## lutetium silicide (LuSi2) (P6/mmm), biaxial ε∥ = +1.5%, (0001) plane
MACE-MPA-0 (machine-learned potential) results
energy difference ΔE with respect to the unstrained lattice: 4.449 meV/atom
half-trace of the in-plane stress tensor (compression negative): 2.573 GPa

## Sr2NiTeO6 (I4/m), +0.5% [001] uniaxial strain
DFT-r2SCAN results
remark: not the ground state
cell volume per atom: 12.4 Å³/atom
measured: unstrained Sr2NiTeO6 (C2/m): volume 12.33 Å³/atom (diffraction)

## barium strontium hafnium sulfide (BaSrHf2S6) (P-6m2)
PET-OMAD-S (machine-learned potential) results
lowest zone-center optical phonon frequency (negative if imaginary): -99.36 cm^-1

## TaMoSe4 (P2/m)
rev-vdW-DF2 results
D_calc: 7.796 g/cm³
⟨dNN⟩: 2.574 Å
a-axis lattice constant: 5.865 Å
unit-cell edge length b: 3.396 Å
c-axis lattice parameter: 6.341 Å
lattice angle β of the conventional cell: 90.25 °

## In2NP (P3m1)
PET-OMAD-S (machine-learned potential) results
cell volume per atom: 20.2 Å³/atom

## intermetallic W2IrPt (Pmm2)
PET-MAD-S 1.6 (machine-learned potential) results
remark: without LO-TO splitting
highest phonon wavenumber at q = 0 (without LO–TO splitting): 178 cm^-1

## Zr2TiS3Se3 (P3m1)
MACE-MPA-0+D3(BJ) (machine-learned potential) results
lowest zone-center optical phonon frequency (negative if imaginary): 18.49 cm^-1

## sodium aluminum telluride (NaAlTe2) (P3m1)
DFT-PBEsol results
formation energy: -0.43 eV/atom

## hcp Zn, biaxial ε∥ = +0.75%, (11-20) plane
DFT-PBEsol results
electronic density of states near the Fermi level (within about 0.2 eV): 0.185 states/eV per atom
mean Fermi velocity ⟨vF⟩: 14.31 10⁵ m/s
energy difference ΔE with respect to the unstrained lattice: 0.585 meV/atom
half-trace of the in-plane stress tensor (compression negative): 1.503 GPa

## VAsCl, 2D sheet
DFT-r2SCAN results
largest atomic spin magnetic moment: 1.061 μB

## TaSiC2 (P3m1)
MS2 results
remark: doubtful: it includes the strain energy of another functional's geometry
formation energy: 0.18 eV/atom

## praseodymium nickel phosphide (Pr2Ni12P7) (P-6)
DFT-PBE results
a-axis lattice constant: 9.095 Å
c-axis lattice parameter: 3.757 Å

## intermetallic NiCu3 (R-3m)
DFT-PBEsol results
unscreened plasma frequency along c: 6.056 eV
mean ρ0 × λ over crystal directions: 7.353 10⁻¹⁶ Ω m²
resistivity–mean free path product in the basal plane: 6.519 10⁻¹⁶ Ω m²
ρλ figure of merit for c-axis transport: 9.883 10⁻¹⁶ Ω m²

## scandium indium nitride (Sc2InN3) (P-3m1), +3% equibiaxial strain in (0001), other strain components zero
r²SCAN+D3(BJ) results
lowest zone-center optical phonon frequency (negative if imaginary): 110.5 cm^-1
relative permittivity εr (electronic contribution, averaged over directions): 8.587

## intermetallic WRu (P4/mmm)
LDA+SOC results
electronic density of states near the Fermi level (within about 0.4 eV): 0.919 states/eV per atom

## scandium gallium nitride (ScGaN2) (R-3m), biaxial ε∥ = +1%, (10-10) plane
DFT-PBE results
a-axis lattice constant: 3.131 Å
c-axis lattice parameter: 15.10 Å
D_calc: 5.496 g/cm³
⟨dNN⟩: 2.157 Å
shortest N–X distance (X in the first shell): 2.137 Å
longest center-to-vertex distance in the N coordination polyhedron: 2.242 Å

## Hf2ZrTiO8 (P-42m), -1.5% biaxial strain in the (001) plane
DFT-r2SCAN results
conduction-band effective mass: 2.10 m_0

## rhombohedral perovskite LaAlO3, 9 GPa
DFT (LDA) results
H − H(Pm-3m): -1.37 meV/atom

## lonsdaleite-type Sn
DFT-PBEsol results
cell volume per atom: 34.6 Å³/atom
measured: Sn (I41/amd): volume 27.06 Å³/atom (298 K, diffraction)

## indium gallium antimonide (In2GaSb3) (Imm2)
MACE-MPA-0 (machine-learned potential) results
lowest zone-center optical phonon frequency (negative if imaginary): 48.66 cm^-1

## ZrWMo2N4 (P-3m1), -1.5% biaxial strain in the (11-20) plane
SCAN results
remark: doubtful: the k-mesh, or the interpolation on it, may be too coarse
electronic density of states near the Fermi level (within about 0.2 eV): 0.371 states/eV per atom

## wurtzite GaN (P63mc)
PBE+D3 results
cell volume per atom: 11.7 Å³/atom
measured: volume 11.52 Å³/atom (diffraction)

## lead germanide (PbGe9) (Imm2)
PET-OMat-S (machine-learned potential) results
cell volume per atom: 25.7 Å³/atom

## SnGe (P63mc)
LAK results
remark: doubtful: it includes the strain energy of another functional's geometry
formation energy: 0.07 eV/atom

## fluorite-type CoSi2 (Fm-3m)
DFT-r2SCAN results
lowest zone-center optical phonon frequency (negative if imaginary): 339.9 cm^-1

## CdMnSe2 (Cm), +0.75% uniaxial strain along [001]
PET-OMat-S (machine-learned potential) results
cell volume per atom: 27.8 Å³/atom

## C (Fd-3m)
DFT-PBEsol results
theoretical bandgap energy: 4.00 eV
measured: band gap 5.47 eV (diamond, 300 K)

## scandium indium nitride (ScIn2N3) (Cmc21), -1% [001] uniaxial strain
DFT-HSE06 results
remark: doubtful: the step to a band edge, which was taken from another method's bands, may not hold here
theoretical bandgap energy: 2.60 eV

## B2 ZrRu, biaxial ε∥ = -1.2%, (001) plane
DFT-PBEsol results
electronic density of states near the Fermi level (within about 0.2 eV): 0.315 states/eV per atom
mean Fermi velocity ⟨vF⟩: 6.970 10⁵ m/s
energy difference ΔE with respect to the unstrained lattice: 5.812 meV/atom
half-trace of the in-plane stress tensor (compression negative): -4.715 GPa

## TiO2 (anatase)
SevenNet-0 (machine-learned potential) results
lowest zone-center optical phonon frequency (negative if imaginary): 80.71 cm^-1

## In3Al4P3As4 (R3m), +1.6% uniaxial strain along [0001]
DFT-r2SCAN results
energy difference ΔE with respect to the unstrained lattice: 2.441 meV/atom
uniaxial stress (tension positive): 2.034 GPa

## cubic BaTiO3
DFT-HSE06 results
theoretical bandgap energy: 3.03 eV
measured: band gap 3.41 eV (thermal gap from high-temperature equilibrium conductivity (above 600 C), conductivity minimum vs PO2)